Simulation summary

DFT (PBEsol) predicts that MgSc2B6 (space group P6/mmm, #191) (remark: without LO-TO splitting) has a highest optical phonon frequency at Γ of 777 cm-1.

r2SCAN meta-GGA gives SrPdSiGe2 (space group Fmm2, #42) an average volume per atom of 19.9 Å³/atom.

DFT (PBEsol) predicts that TiMoNbIr (space group F-43m, #216) has a K0 of 242 GPa.

DFT (PBEsol) gives Ni2AgGa (space group I4/mmm, #139) an average volume per atom of 12.6 Å³/atom.

DFT (PBEsol) predicts that Cu2In4BiSbTe4 (space group C222, #21) has a computed band-gap energy of 0.00 eV.

GFN1-xTB (tight binding) predicts that cubic BAs (space group F-43m) has an average volume per atom of 13.1 Å³/atom. Experimentally, it has a volume of 13.63 Å³/atom (diffraction).

r²SCAN+D4 gives SrCaSF2 (space group I4mm, #107) (1 + 1 superlattice) a Γ-point frequency of the computational cell's topmost phonon branch of 363.7 cm-1.

GAM gives Ni2Ga2Al (space group P-3m1, #164) a near-Fermi-level density of states (DOS, window half-width ≈ 0.2 eV) of 0.284 states/eV per atom.

SOGGA gives CsBi2F7 (space group Cmmm, #65) an average volume per atom of 19.4 Å³/atom.

vdW-DF2 gives ZrSe2I2 (space group C2/m, #12) (+2% biaxial strain in the (001) plane) a ΔE vs. the undeformed cell of 4.805 meV atom⁻¹ and a half-trace of the in-plane stress tensor (compression negative) of 1.060 GPa.

Tersoff (force field) predicts that ordered Ge0.875Si0.125 (space group Cm, #8) (remark: without LO-TO splitting) has a highest optical phonon frequency at Γ of 423 cm-1.

HSE06 hybrid DFT predicts that ordered Al0.5Ga1.5NP (space group P3m1, #156) has a K0 of 118 GPa.

DFT-LDA predicts that Nb2VMo (space group F-43m, #216) has an average volume per atom of 15.4 Å³/atom.

optB88-vdW predicts that PoTeSe4 (space group P2/m, #10) has an average volume per atom of 29.1 Å³/atom.

DFT (PBEsol) gives MnIr5 (space group Cmmm) a near-Fermi-level density of states (DOS, window half-width ≈ 0.2 eV) of 0.842 states/eV per atom, a spin polarization near EF of 23.20 %, a G_VRH of 223.5 GPa, a Young's modulus (Voigt–Reuss–Hill average) of 550.4 GPa, a largest local magnetic moment (spin contribution) of 2.307 Bohr magnetons and a Hill-averaged Poisson ratio of 0.231.

WC predicts that GaAl3As3Sb (space group Cm) (-1.5% biaxial strain in the (100) plane) has a ΔE vs. the undeformed cell of 5.204 meV atom⁻¹ and a half-trace of the in-plane stress tensor (compression negative) of -2.302 GPa.

PET-OMAD-S (machine-learned potential) gives ordered Zn0.8Cd0.2S (space group I-4m2, #119) an average volume per atom of 20.2 Å³/atom.

r2SCAN meta-GGA predicts that Nb2TiMo (space group Fm-3m, #225) (on the lattice of Nb2WMo) has a total EPC strength λ of 1.221 and a mean free path le of conduction electrons at 300 K of 2.052 nm. When unstrained Nb2TiMo (alloy, Im-3m) is measured, the electron–phonon coupling constant is 0.55 (by McMillan's formula, McMillan formula from Tc and Debye temperature).

HSE06 hybrid DFT gives Hf8Al3Pb (space group P422) a near-Fermi-level density of states (DOS, window half-width ≈ 0.4 eV) of 0.629 states/eV per atom, a Γ-point frequency of the computational cell's topmost phonon branch of 386.7 cm-1 and an energy of mixing ΔE_mix (reference states: Hf2Pb and Hf2Al, both in space group I4/mcm) of -27.41 meV atom⁻¹.

GFN1-xTB (tight binding) gives gallium(III) nitride (GaN) (space group R3m, #160) (-0.8% biaxial strain in the (0001) plane) a ΔE vs. the undeformed cell of 1.130 meV atom⁻¹ and a half-trace of the in-plane stress tensor (compression negative) of -1.766 GPa.

DFT (PBEsol) predicts that InAl2P3 (space group I-4m2, #119) has a θD from the mean sound velocity of 415.0 K.

DFT (PBEsol) gives barium monosilicide (BaSi) (space group Pnma, #62) an average volume per atom of 29.8 Å³/atom. Measurements on BaSi (Cmcm) find a volume of 30.97 Å³/atom (diffraction).

DFT (PBEsol) predicts that GaBP2 (space group P3m1, #156) (+1.6% biaxial strain in the (10-10) plane) has a ΔE vs. the undeformed cell of 6.524 meV atom⁻¹ and a half-trace of the in-plane stress tensor (compression negative) of 4.253 GPa.

DFT (PBEsol) gives Sc2SnAs (space group R-3m, #166) a Hill-averaged Poisson ratio of 0.289, a longitudinal sound speed in the polycrystalline material of 4.875 km s⁻¹, a transverse wave speed cT in a polycrystalline solid of 2.654 km s⁻¹ and a θD from the mean sound velocity of 314.8 K.